Calculated properties

DFT-HSE06 predicts that monoclinic Cs<sub>2</sub>HfTe<sub>3</sub> (#14) has a calculated least direct gap of 0.85 eV and a calculated band gap with spin-orbit coupling of 0.71 eV.
DFT-r2SCAN predicts that hafnon (hafnium silicate) (remark: without LO-TO splitting) has a top optical phonon of 1026 cm-1. Experimentally, HfSiO4 (I41/amd) has a highest zone-centre phonon of 1022 cm⁻¹ (powder, Raman spectroscopy).